| crystal | symmetry | system | lab value | theory | remark | result |
|---|---|---|---|---|---|---|
| Si | Ia-3 | neutral O interstitial, 32-atom cell, from the pure elements | - | DFT-PBEsol | - | E_f -3.01 eV |
| VTaO4 | Cmmm | (100) surface, 13.2 Å film | - | DFT-PBE | - | density of states N(E) averaged over approximately E_F ± 0.2 eV 0.425 states/eV per atom; spin polarization around the Fermi energy 74.66 %; max. atomic spin moment m_s 1.944 Bohr magnetons |
| NbMo3C2N2 | P3m1 | O substituting for N (next to 3 Mo and 3 Nb), under +1.2% of biaxial strain in the (0001) plane, 1 in 8 | - | DFT-r2SCAN | - | substitution energy E_sub -1.00 eV |
| NaMoO2 | R-3m | (11-20)-oriented surface, 8.5 Å slab | - | DFT (LDA) | - | vacuum work function 2.77 eV |
| OsRuAl4 | C2/m | - | - | MS2 | doubtful: the gap is so narrow that the bands may be inverted | effective mass of electrons 0.81 m_e |
| Si2CGe | R3m | (11-20)-oriented surface, 5.2 Å slab | - | DFT-PBE | - | vacuum work function 4.78 eV |
| ScGa2AlO6 | R3 | neutral gallium vacancy (VGa) (site 1 of 2), 40-atom supercell, elemental reference states | - | MACE-MPA-0 (machine-learned potential) | - | E_f 8.70 eV |
| Hf2TiS6 | - | neutral hafnium vacancy (VHf) in a sheet, supercell of 36 atoms | - | DFT-PBE | - | vacuum work function 6.53 eV |
| Al5P4As | R3m | neutral P vacancy (site 1 of 4), 30-atom cell, from the pure elements | - | DFT (LDA) | doubtful: it includes the strain energy of another functional's geometry | E_f 4.44 eV |
| HfSTe | P3m1 | - | - | PBE+D3(BJ) | - | volume per atom 25.1 Å^3/atom |
| RuNi | R-3m | - | - | DFT-r2SCAN | - | density of states N(E) averaged over approximately E_F ± 0.4 eV 1.319 states/eV per atom |
| Zn5S3Se2 | C2 | (100) surface, 17.3 Å film | - | DFT-PBEsol | - | avg. NN distance r_NN 2.302 Å; film thickness (nucleus to nucleus) 17.10 Å; closest atom–atom distance 2.132 Å |
| Cd3SSeTe | P3m1 | - | - | HSEsol | - | theoretical largest spacing between adjacent energy levels near the Fermi level 0.601 eV; theoretical gap between the highest occupied and lowest unoccupied levels 0.601 eV |
| zinc-blende indium(III) phosphide | - | substitutional mercury impurity at the indium site (HgIn), site fraction 1/16 | - | DFT (LDA) | doubtful | substitution energy E_sub 1.23 eV |
| GaAl2N3 | Immm | neutral hydrogen at an interstitial site (H_i), supercell of 30 atoms | - | DFT-PBE | - | maximum atomic displacement in the host lattice 0.212 Å |
| Ga2Al2Se3S3 | Cm | - | - | DFT-PBEsol | - | volume per atom 20.4 Å^3/atom |
| HfPtS2Se2 | Pm | neutral platinum-on-sulfur antisite (PtS) (next to 1 Hf and 2 Pt), 24-atom supercell, elemental reference states | - | SCAN | doubtful: it includes the strain energy of another functional's geometry | E_f 1.51 eV |
| AuSbTe2 | R3m | substitutional silver impurity at the gold site (AgAu), site fraction 1/7 | - | DFT (LDA) | - | density of states N(E) averaged over approximately E_F ± 0.4 eV 0.572 states/eV per atom |
| TeO2 | P43212 | (001) surface, 5.6 Å film | - | PBE+D3 | - | electron affinity χ 4.70 eV |
| chalcopyrite copper aluminum sulfide | - | (110)-oriented surface, 9.4 Å slab | - | DFT-PBE | - | ionisation energy 5.55 eV |
| NaIO2F2 | Cmcm | substitutional lead impurity at the sodium site (PbNa), site fraction 1/4 | - | WC | doubtful | total spin magnetic moment of the cell 0.333 Bohr magnetons; max. atomic spin moment m_s 0.057 Bohr magnetons |
| In4Ga2SeS5 | - | 2D sheet | - | DFT-PBEsol | doubtful | ionisation energy 6.11 eV |
| MgCd2PAs | P3m1 | - | - | DFT-PBEsol | - | a 4.217 Å; lattice constant c 6.797 Å |
| GaAl2As2P | P3m1 | (11-20)-oriented surface, 7.9 Å slab | - | LAK | - | electron affinity χ 3.95 eV |
| B2AsSb | R3m | neutral arsenic vacancy (VAs), 28-atom supercell, elemental reference states | - | revPBE | doubtful: it includes the strain energy of another functional's geometry | E_f 5.31 eV |
| Mg5Zn2O7 | C2/m | neutral oxygen vacancy (VO) (next to 4 Mg and 2 Zn), supercell of 42 atoms | - | DFT-PBE | - | average outward relaxation of the first-neighbor shell around the defect -0.047 Å; maximum atomic displacement in the host lattice 0.348 Å |
| silver(I) arsenate | P-43n | - | volume = 14.31 Å³/atom (diffraction) | revTPSS | - | volume per atom 14.5 Å^3/atom |
| HgZn5Te6 | Cm | (010) surface, 19.5 Å film | - | DFT-PBEsol | - | electron affinity χ 3.86 eV |
| ScInN2 | P4/mmm | (110)-oriented surface, 9.1 Å slab | - | DFT-HSE06 | - | ionisation energy 4.27 eV |
| In2AlP3 | P1 | - | - | DFT-PBEsol | - | hole eff. mass (directional harmonic avg.) 0.209 m_e |
| NbW6 | C2/m | (110)-oriented surface, 8.8 Å slab | - | DFT-PBE | - | E_surf 3.42 J/m^2 |
| B1 lithium fluoride | - | neutral interstitial lithium (Li_i), supercell of 54 atoms | - | DFT-PBEsol | - | maximum atomic displacement in the host lattice 0.389 Å |